DFT results

- LaYGa2 (Amm2): SevenNet-l3i5 (machine-learned potential) (remark: without LO-TO splitting) maximum zone-center phonon frequency (no LO-TO splitting) 158 cm^-1
- In2Al2NP3 (P3m1, trigonal): hybrid DFT (HSE06) frequency of the lowest Γ-point optical mode (negative values denote imaginary frequencies) 62.67 cm^-1
- CoZnSn2O6 (R3, rhombohedral): BEEF-vdW magnetization M 0.30 μB per atom
- silver zinc phosphate (I-4, tetragonal): DFT-PBEsol formation energy per atom -1.66 eV/atom
- Y2Ge (R-3m): rev-vdW-DF2 (remark: without LO-TO splitting) maximum zone-center phonon frequency (no LO-TO splitting) 175 cm^-1
- TaIr2Cu (I4/mmm, tetragonal), +1.6% biaxial strain in the (001) plane: BLYP average volume per atom 15.7 Å3/atom
- tetraindium tritelluride (R-3m, rhombohedral): hybrid DFT (HSE06) average volume per atom 30.7 Å3/atom [measured: In4Te3 (Pnnm): volume 31.62 Å³/atom (diffraction)]
- Sr2LaTaSe6 (R-3, rhombohedral), on the lattice of Ba2LaTaSe6: TPSSh calculated minimum direct energy gap 1.342 eV
- InGa3P4 (Pm, monoclinic), at 6 GPa: DFT-PBEsol (remark: without LO-TO splitting) maximum zone-center phonon frequency (no LO-TO splitting) 413 cm^-1
- Mg4Te3S (P-43m, cubic): DFT-PBEsol shear modulus (VRH average) 12.78 GPa, Young's modulus E in the Hill approximation 34.72 GPa, maximum zone-centre phonon frequency ω_max of the modelled cell 297.4 cm^-1, mixing enthalpy with respect to F-43m MgTe and F-43m MgS 30.09 meV per atom, Hill-averaged Poisson ratio 0.358, longitudinal wave velocity of the polycrystalline aggregate 4.061 km s⁻¹
- Mg3CdO4 (P3m1, trigonal): DFT-PBEsol (remark: without LO-TO splitting) maximum zone-center phonon frequency (no LO-TO splitting) 636 cm^-1
- TiTa2C3 (C2/m, monoclinic): TM electronic density of states near the Fermi level (within about 0.4 eV) 0.299 states/eV per atom
- ScAlN2 (P4mm): DFT (r2SCAN) calculated minimum direct energy gap 0.666 eV
- TiNbPd4 (Cmmm, orthorhombic): DFT (r2SCAN) mass density 10.06 g/cm3, avg. NN distance r_NN 2.713 Å, mean Nb–neighbor distance (10 nearest neighbors) 2.747 Å, mean Ti–neighbor distance (10 nearest neighbors) 2.747 Å
- CsCoS2 (Immm, orthorhombic), -3.6% uniaxial strain along [001]: TM (remark: doubtful: the cells may be in different spin or electronic states, so their differences needn't come from the stated change) electronic density of states near the Fermi level (within about 0.2 eV) 0.727 states/eV per atom, degree of spin polarisation around E_F -43.36 %, largest on-site spin moment 0.645 Bohr magnetons
- ScZn2SbSO5 (P1, triclinic): MACE-MPA-0 (machine-learned potential) shear modulus (VRH average) 58.29 GPa, Young's modulus E in the Hill approximation 153.4 GPa, maximum zone-centre phonon frequency ω_max of the modelled cell 628.9 cm^-1, mixing enthalpy with respect to R3 ScZn2SbO6 and R3 ScZn2SbS6 42.65 meV per atom, Hill-averaged Poisson ratio 0.316, longitudinal wave velocity of the polycrystalline aggregate 6.390 km s⁻¹
- LaHfNbO6 (P-31c, trigonal), +1% biaxial strain in the (0001) plane, other dimensions held: DFT-PBEsol static k value 34.3
- Ca2La4PdPt5 (I4/mmm, tetragonal): HISS average volume per atom 23.8 Å3/atom
- Ti2N2Se (P-3m1, trigonal): hybrid DFT (HSE06) electronic density of states near the Fermi level (within about 0.2 eV) 0.054 states/eV per atom
- FeCo3S4 (I-42m, tetragonal): rVV10 formation energy per atom -0.51 eV/atom
- LaScGeO5 (C2/c, monoclinic): DFT (r2SCAN) calculated energy gap 4.56 eV
- LuGeS (P4/nmm, tetragonal): DFT-PBEsol elastic constant C33 171.0 GPa, elastic constant C44 40.51 GPa, Hill-averaged Poisson ratio 0.227, longitudinal wave velocity of the polycrystalline aggregate 4.617 km s⁻¹, transverse elastic wave velocity in the polycrystal 2.744 km s⁻¹, elastic-constant Debye temperature T_D 338.7 K
- Ba2MgSeO6 (Fm-3m, cubic): GAM (remark: doubtful) m_h* (harmonic average over directions) 1.419 m_e
- Ba3Ta2O8 (R-3m): DFT (r2SCAN) (remark: doubtful) m_h* (harmonic average over directions) 5.055 m_e